Computed values

Compound	Symmetry	Case	Method	Remark	Result	measured
CoPd2Zn	P4mm	-0.75% biaxial strain in the (001) plane	LDA	-	local orbital moment on the most magnetic species 0.087 μB; ΔE vs. the undeformed cell 0.535 meV per atom; mean in-plane stress (negative in compression) -1.039 GPa	-
GeSiO4	I41md	-1.5% biaxial strain in the (001) plane	rigid-ion Morse (force field)	-	cell volume per atom 8.7 Å^3/atom	-
Ga2PAs	P-4m2	-	r2SCAN	-	lowest optical phonon frequency at Γ (imaginary shown as negative) 82.06 1/cm	-
TaWC2	Imm2	-	HSE06	-	N(E) within ~0.2 eV of E_F 0.522 states/eV per atom	-
Pb6SiSe8	F-43m	-	r2SCAN	-	formation energy from the elements -0.47 eV atom⁻¹	-
Cd4OS3	Pmn21	-	SevenNet-l3i5 (machine-learned potential)	-	compression modulus 61 GPa	-
Ni5SnS2	I4/mmm	-	N12	-	N(E) within ~0.2 eV of E_F 0.679 states/eV per atom	-
α-As2Te3	C2/m	-	HSE06+D3	-	computed smallest direct gap 0.817 eV	band gap 1.0 eV (monoclinic, 0 K)
Hf3TiC2S2	P-3m1	+2.4% biaxial strain in the (0001) plane	r2SCAN	-	computed VBM–CBM gap 0.00 eV	-
TlVF8	Amm2	-	PBEsol	-	cell volume per atom 13.5 Å^3/atom	-
Nb2Mn3Mo	R-3m	-	r2SCAN+rVV10	doubtful	N(E) within ~0.2 eV of E_F 0.704 states/eV per atom; spin polarization around the Fermi energy 32.66 %; max. atomic spin moment m_s 2.229 μB	-
PbSi5Se8	C2/m	-	r2SCAN+rVV10	-	formation energy from the elements -0.17 eV atom⁻¹	-
Sr2Ca2Sb2Se	I4/mmm	-	MACE-MPA-0 (machine-learned potential)	-	lowest optical phonon frequency at Γ (imaginary shown as negative) 26.70 1/cm	-
Sn4PbAs2	P1	-	PBEsol	-	formation energy from the elements 0.01 eV atom⁻¹	-
Pt4Se	P-421c	-	MS-PBEl	-	formation energy from the elements 0.19 eV atom⁻¹	-
FeBr3	R-3	-	LAK	-	max. atomic spin moment m_s 3.939 μB	ordered moment 4.9 μB (single crystal, for Fe, 4.8 K, single-crystal neutron diffraction)
Ti4NbW3Cu4	P-1	at 5 GPa	HSE06	-	cell volume per atom 14.5 Å^3/atom	-
CrRh	Pm-3m	-	r2SCAN+SOC	-	magnetization M 1.60 μB per atom	-
C16H24B2P2	P-1	-	r2SCAN+D3(BJ)	-	m_h* (harmonic average over directions) 2.124 m_e	-
WAlO4	C2/m	+3% biaxial strain in the (100) plane, other dimensions held	PBEsol	doubtful	average electron effective mass 2.12 m_e	-
AcMnTeO6	P-31c	-	PBEsol	-	formation energy from the elements -2.05 eV atom⁻¹	-
PtMn8	I4/mmm	-	PBEsol	doubtful: the reference from which the result counts may be unsound	formation energy from the elements -0.03 eV atom⁻¹	-
Sc5SbTe4	Immm	-	PET-MAD-S 1.6 (machine-learned potential)	-	lowest optical phonon frequency at Γ (imaginary shown as negative) -43.39 1/cm	-
ZrNbMo2Cr4C4	I4mm	-	LDA	-	N(E) within ~0.4 eV of E_F 0.652 states/eV per atom	-
Sn3P4	P-43m	+0.8% biaxial strain in the (111) plane	DD-RSH-CAM	-	E_onset (α = 10 μm⁻¹) 1.982 eV; optical reflectivity at a wavelength of 589 nm 39.24 %; real part of the complex refractive index at 589 nm 4.248; extinction coefficient κ (λ = 589 nm) 0.652; real part of the complex refractive index at 193 nm 1.369; extinction coefficient κ (λ = 193 nm) 2.573	-
Mn4FePd3	Pmmm	-	PBEsol	-	density 9.087 g/cm^3; mean distance to the closest neighbouring atom 2.555 Å; lattice parameter a 3.083 Å; b 4.207 Å; unit cell dimension c 8.380 Å; d_avg (Pd site to first-shell neighbours) 2.703 Å	-
scheelite SrWO4	-	+1.5% uniaxial strain along [110]	optB88-vdW	-	computed smallest direct gap 4.173 eV	-
LiAgPbN2	P-4m2	-	LDA	-	single-crystal elastic constant C44 30.29 GPa; Poisson's ratio from the Hill-averaged bulk and shear moduli 0.334; isotropic aggregate V_P 4.216 km/s; S-wave velocity of the polycrystalline material 2.104 km/s; Debye characteristic temperature from elastic data 287.8 K	-
Mn5CoIn6	Immm	-	r2SCAN	doubtful: it includes the strain energy of another functional's geometry	formation energy from the elements 0.04 eV atom⁻¹	-
CrSb2	Pnn2	-	PBEsol	-	magnetization M 0.00 μB per atom	CrSb2 (I4/mcm): saturation moment per atom 0.4 μB (saturation moment)
BiOF	R-3m	-	HISS	-	cell volume per atom 15.4 Å^3/atom	BiOF (P4/nmm): volume 14.66 Å³/atom (diffraction)
Nb3GeN	Cmcm	on the lattice of V3GeN	r2SCAN	-	N(E) within ~0.2 eV of E_F 0.325 states/eV per atom	-